[PBE0] ZrO2 in P42/nmc (remark: of the electrons alone, at long wavelengths): refractive index = 2.17, birefringence = 0.108 [experimental value: ZrO2 (phase not stated): size of the birefringence 0.07; ZrO2 (tetragonal, P42/nmc): refractive index 2.05 (film, visible region, approximate)]
[an optimally tuned hybrid with spin-orbit coupling] CsSc(SeO3)2 in Pnma, #62, at the r²SCAN equilibrium geometry: theoretical least direct gap = 7.09 eV [experimental value: optical gap 5.2 eV (298 K, UV-vis diffuse reflectance)]
[r²SCAN0] CrB-type YSi: formation energy = -0.91 eV/atom [experimental value: formation enthalpy -135 kJ/mol (298 K)]
[DFT-r2SCAN] α-Ti: volume = 17.3 Å³/atom [experimental value: volume 17.66 Å³/atom (diffraction)]
[r²SCAN+rVV10] Cs2AgInCl6 double perovskite in Fm-3m, #225: volume = 28.3 Å³/atom [experimental value: volume 28.68 Å³/atom (213 K, diffraction)]
[revPBE+D3] mixed-valence perovskite CsAuCl3: lattice constant a = 7.496 Å, lattice constant c = 11.054 Å [experimental value: a = 7.495, c = 10.88 Å (tetragonal distorted perovskite, powder X-ray diffraction)]
[DFT (LDA)] AlB2-type MnB2 in P6/mmm: spin moment of Mn = 1.86 μB [experimental value: ordered moment 2.6 μB (for Mn, 77 K)]
[r²SCAN+D4] W10O29 in P2/m, #10: volume = 13.8 Å³/atom [experimental value: volume 13.67 Å³/atom (diffraction)]